First-principles data

Crystal, Space group, Functional, Remark, Highest-frequency Γ mode without LO–TO splitting [cm-1], experimental value
sarcopside-type Ni3(PO4)2, P21/c, r2SCAN+U, without LO-TO splitting, 1135, -
RbAlN₄H₈, P4/n, r2SCAN+rVV10, without LO-TO splitting, 3553, highest zone-centre phonon 3400 cm⁻¹ (infrared spectroscopy)
BiCa₂SrN, P4/mmm, r2SCAN+rVV10, without LO-TO splitting, 319, -
SnPtBa₂O₆, R3̄m, r2SCAN meta-GGA, has imaginary modes; without LO-TO splitting, 790, -
Ni₂Li₃SbO₆, C2/m, r2SCAN+U, without LO-TO splitting, 637, -
LaAuSb, P63/mmc, r2SCAN+rVV10, without LO-TO splitting, 138, -
NiZn₂AsO₆, C2/c, r2SCAN+U, without LO-TO splitting, 742, -
Cr₂Ba₃S₆, R3̄c, r2SCAN meta-GGA, without LO-TO splitting, 325, -
niobium dioxyfluoride, Ima2, r2SCAN meta-GGA, without LO-TO splitting, 1003, -
gadolinium fluoride sulfate, Pnma, r2SCAN meta-GGA, without LO-TO splitting, 1265, -
NbCa₆O₈, Fm3̄m, r2SCAN meta-GGA, without LO-TO splitting, 603, -
ordered MgSe₀.₅S₀.₅, R3̄m, r2SCAN meta-GGA, without LO-TO splitting, 350, -
Ca₂N₂S, C2/c, r2SCAN meta-GGA, without LO-TO splitting, 1545, -
NiMg₇O₈, P4/mmm, PBEsol+U, without LO-TO splitting, 605, -
RhYCa₃O₆, R3̄c, r2SCAN meta-GGA, without LO-TO splitting, 611, -
NiSrF₅, C2/c, r2SCAN+U, has imaginary modes; without LO-TO splitting, 659, -